formula & symmetry & case & functional & remark & volume [A^3/atom] & measured \\
\hline
Mg₃Sn₂Se₅ & R-3m, no. 166 & - & MACE-MPA-0 (machine-learned potential) & - & 23.9 & - \\
RhCu₂In & P4/mmm, no. 123 & -1.2% [001] uniaxial strain & r2SCAN & - & 14.1 & - \\
InGa₂Sb₃ & I-4m2, no. 119 & at 1 gigapascals & r2SCAN & - & 30.3 & - \\
GeSiC2 & P-6m2 & +0.5% uniaxial strain along [1-100] & r²SCAN+D3(BJ) & - & 15.0 & - \\
TiNiCo5 & P4/mmm & - & BEEF-vdW & - & 12.6 & - \\
Ir₂CuNi & I-4m2, no. 119 & - & HSE06 & - & 12.6 & - \\
Ga₂NSb & Pmc2₁, no. 26 & -2.4% [100] uniaxial strain & HISS & - & 18.1 & - \\
LuTaS₄ & C2/c, no. 15 & - & PET-MAD-S 1.6 (machine-learned potential) & - & 21.0 & - \\
rhombohedral BaBiO₃ & - & +1.5% (11-20) biaxial strain & r²SCAN+rVV10 & - & 16.6 & unstrained BaBiO3 (R-3): volume 16.52 Å³/atom (diffraction) \\
SrCaY4Ag4Au2 & Imm2 & - & HSE06 & - & 25.0 & - \\
GaAl₂NAs₂ & Imm2, no. 44 & - & PET-OMAD-S (machine-learned potential) & - & 18.1 & - \\
ZrRuAl₂ & F-43m, no. 216 & - & LDA & - & 15.3 & - \\
MgBeZnTe₃ & P3m1, no. 156 & - & r2SCAN & - & 28.2 & - \\
rock-salt LaSe & Fm-3m & - & AM05 & - & 27.8 & volume 27.82 Å³/atom (diffraction) \\
SrPtCu & P-6m2 & - & WC & - & 21.8 & - \\
Rh₂AgCu₃ & P4/mmm, no. 123 & - & HSE06 & doubtful & 13.7 & - \\